First-principles data

Within HSE06, PbFe12O19 (P63/mmc) is found to have a formation energy from the elements of -1.7 eV/atom.
As measured, CsPbI3 (Pnma) has a volume of 44.51 Å³/atom (295 K, diffraction). black orthorhombic CsPbI₃ was studied in revPBE+D3, where its mean atomic volume equals 48 Å³/atom.